Calculated properties

| Formula | Symmetry | System | Theory | Remark | Volume [Å³ per atom] | expt. |
|---|---|---|---|---|---|---|
| Cr5Ge3C | #193 | -1.2% uniaxial strain along [0001] | DFT (PBEsol) | - | 11.5 | - |
| Cr3C2 | P4/mbm | +0.5% biaxial strain in the (110) plane | OFR2 | - | 8.4 | unstrained Cr3C2 (Pnma): volume 8.98 Å³/atom (diffraction) |
| ordered InP0.5As0.5 | #6 | +1% biaxial strain in the (100) plane | DFT (r2SCAN) | - | 27.4 | - |
| AgTlS2 | Amm2 | - | DFT (PBEsol) | - | 25.0 | - |
| RbKNaSb | #186 | - | hybrid DFT (HSE06) | - | 39.8 | - |
| Ge5Si8C | #160 | - | DFT (LDA) | - | 18.9 | - |
| Pd4MnNi4 | #139 | - | SevenNet-0 (machine-learned potential) | - | 13.1 | - |
| SrYMg4Co2 | Amm2 | - | hybrid DFT (HSE06) | doubtful: a missing or small moment may come from starting with too little spin, or none | 21.9 | - |
| MgNi4Ga3 | #166 | at 8 GPa | DFT (PBEsol) | - | 11.6 | - |
| Ge3Bi2Te6 | #160 | at 0.5 GPa | rev-vdW-DF2 | - | 30.2 | Ge3Bi2Te6 (R3m) at ambient pressure: volume 28.37 Å³/atom (diffraction) |
| MgCd4Zn3S8 | P3m1 | -1.6% uniaxial strain along [0001] | DFT (PBEsol) | - | 22.2 | - |
| SiSe2 (silicon diselenide) | #164 | - | rVV10 | - | 22.4 | SiSe2 (Ibam): volume 28.25 Å³/atom (diffraction) |
| BaAuZn2Ga | #107 | - | MACE-MPA-0 (machine-learned potential) | - | 23.1 | - |
| Hf2PdC | #63 | - | BEEF-vdW | - | 15.7 | - |
| C2H8ClNOGe | #2 | - | r2SCAN+rVV10 | - | 10.8 | - |
| Nb2V3Fe | R-3m | +1.6% biaxial strain in the (0001) plane | SevenNet-0 (machine-learned potential) | - | 14.7 | - |
| ordered W0.5Mo0.5P1.25As0.75 | #8 | at 6 GPa | DFT (r2SCAN) | - | 15.1 | - |
| Li3PSe4 (lithium tetraselenophosphate) | #31 | -2.4% biaxial strain in the (010) plane | hybrid DFT (HSE06) | - | 22.6 | - |
| HfSn2S5Se | #8 | - | rev-vdW-DF2 | - | 23.4 | - |
| SrCd5Bi4 | #164 | - | DFT (r2SCAN) | - | 31.1 | - |
| HfPd7 | Fm-3m | at 1.5 GPa | GFN1-xTB (tight binding) | - | 16.6 | - |
| La3Au3AsP2H3 | #146 | - | SCAN | - | 17.8 | - |
| ordered Cd0.5Zn0.5BeS2 | #156 | - | DFT (LDA) | - | 17.3 | - |
| Ga5ScN6 | #25 | - | GFN1-xTB (tight binding) | - | 12.3 | - |